DFT results

PBE run on WN (I4/mmm) finished: atomic volume = 12.3 Å³/atom [experiment: WN (P-6m2): volume 10.23 Å³/atom (diffraction)]
PBEsol run on Cs4SeS4 (P-43m), +3% biaxial strain in the (111) plane finished: atomic volume = 37.9 Å³/atom
PBE run on CdMg3STe3 (Pmm2) finished: atomic volume = 31.6 Å³/atom
PET-OMAD-S (machine-learned potential) run on Ba2LaNbO6 (C2/m), -1.2% biaxial strain in the (001) plane finished: atomic volume = 15.9 Å³/atom [experiment: unstrained Ba2LaNbO6 (C2/m): volume 16.10 Å³/atom (diffraction)]
PBE run on ordered Ga0.625Al0.375N (Cm), -1.2% biaxial strain in the (001) plane finished: atomic volume = 11.1 Å³/atom
PBE run on wurtzite InP (P63mc) finished: atomic volume = 26.4 Å³/atom [experiment: InP (F-43m): volume 25.03 Å³/atom (diffraction)]
PBEsol run on NbTiMoN3 (Amm2) finished: atomic volume = 10.0 Å³/atom
PBE run on PbCd2S3 (Cc), P1 order finished: atomic volume = 29.3 Å³/atom
MACE-MPA-0 (machine-learned potential) run on H2TaNbO6 (C2/c) finished: atomic volume = 13.2 Å³/atom
PBEsol run on Rb8SnGeS8 (F-43m), +0.5% uniaxial strain along [001] finished: atomic volume = 32.4 Å³/atom
SevenNet-0 (machine-learned potential) run on Zn2CdWO6 (Imm2) finished: atomic volume = 16.0 Å³/atom
MACE-MPA-0 (machine-learned potential) run on CaPtCdSn (Amm2), -1.5% biaxial strain in the (010) plane finished: atomic volume = 22.5 Å³/atom
MACE-MPA-0 (machine-learned potential) run on ZnSbBiO (P4/nmm), at 3 GPa (remark: doubtful: it relaxed to a cell whose proportions differ from the given one's by over 8%) finished: atomic volume = 20.3 Å³/atom
PBE run on Ba2ZrNbO6 (P4/mmm) finished: atomic volume = 14.6 Å³/atom
PBEsol run on NiO (R-3m) finished: atomic volume = 8.7 Å³/atom [experiment: NiO (Fm-3m): volume 9.11 Å³/atom (diffraction)]
PET-MAD-S 1.6 (machine-learned potential) run on AgAl (Pmmn), +2.4% biaxial strain in the (010) plane finished: atomic volume = 16.7 Å³/atom [experiment: unstrained AgAl (R-3m): volume 17.18 Å³/atom (diffraction)]
PBEsol run on In2GaAlO6 (P-6m2) finished: atomic volume = 11.5 Å³/atom
r2SCAN run on ordered Sc0.5Al0.5N (P-6m2) finished: atomic volume = 11.7 Å³/atom
r2SCAN run on rock-salt ZrN (Fm-3m) finished: atomic volume = 12.1 Å³/atom [experiment: volume 11.99 Å³/atom (diffraction)]
r2SCAN+SOC run on In2AlSb3 (P-3m1) finished: atomic volume = 26.6 Å³/atom
PBEsol run on TaPO5 (C2/c), -1.2% biaxial strain in the (100) plane finished: atomic volume = 12.6 Å³/atom [experiment: unstrained TaPO5 (P21/c): volume 14.08 Å³/atom (diffraction)]
PET-OMat-S (machine-learned potential) run on MnFeGaAs (P21), +2.25% biaxial strain in the (010) plane finished: atomic volume = 13.7 Å³/atom
MACE-MPA-0 (machine-learned potential) run on TaMoIr3Co3 (Amm2), -0.75% biaxial strain in the (010) plane finished: atomic volume = 13.4 Å³/atom
LDA run on CdCl2 (R-3m), +2% uniaxial strain along [11-20] finished: atomic volume = 23.1 Å³/atom [experiment: unstrained CdCl2 (R-3m): volume 24.94 Å³/atom (diffraction)]
PBE+D3(BJ) run on rock-salt LiCl, +1% biaxial strain in the (001) plane finished: atomic volume = 16.2 Å³/atom [experiment: unstrained LiCl (Fm-3m): volume 17.00 Å³/atom (diffraction)]
PET-OMAD-S (machine-learned potential) run on monoclinic AlNbO4 (C2/m), +4.5% biaxial strain in the (100) plane finished: atomic volume = 12.4 Å³/atom
LDA run on Heusler MnFe2Al (remark: not the ground state) finished: atomic volume = 10.7 Å³/atom
PET-OMat-S (machine-learned potential) run on Hg2BiCl (R3m) finished: atomic volume = 38.8 Å³/atom
PBE run on Mn3Co3AsSbP (P-6), at 5 GPa finished: atomic volume = 12.8 Å³/atom
rev-vdW-DF2 run on FeCl3 (P63/mcm) finished: atomic volume = 21.0 Å³/atom [experiment: FeCl3 (R-3): volume 23.12 Å³/atom (diffraction)]
rSCAN run on wurtzite InSb (P63mc), at 0.5 GPa finished: atomic volume = 34.7 Å³/atom [experiment: InSb (F-43m) at ambient pressure: volume 33.85 Å³/atom (diffraction)]
MACE-MPA-0+D3(BJ) (machine-learned potential) run on RbAgO (I4/mmm), -1% biaxial strain in the (001) plane finished: atomic volume = 24.2 Å³/atom [experiment: unstrained RbAgO (I4/mmm): volume 23.74 Å³/atom (diffraction)]